Calculated properties

crystal & symmetry & case & functional & remark & result & experimental value \\
\hline
CoFeF$_{4}$ & Cmmm, no. 65 & - & RPBE & doubtful: the moment doesn't fit the electron count, so bands are partly filled on this k-mesh & maximum local spin moment 3.724 μB & - \\
mattagamite (CoTe$_{2}$) & - & (010)-oriented surface, 15.7 Å film & PBEsol & doubtful & maximum local spin moment 0.000 μB & - \\
FeScO$_{3}$ & R32, no. 155 & - & PBE & not the ground state & maximum local spin moment 4.017 μB; hole effective mass (harmonic mean over directions) 1.606 m_e & FeScO3 (R3c): ordered moment = 3.71 μB (for Fe, roughly, at 5 K) \\
NiPO3 & C2/m & - & HSEsol & not the ground state & maximum local spin moment 1.714 μB & - \\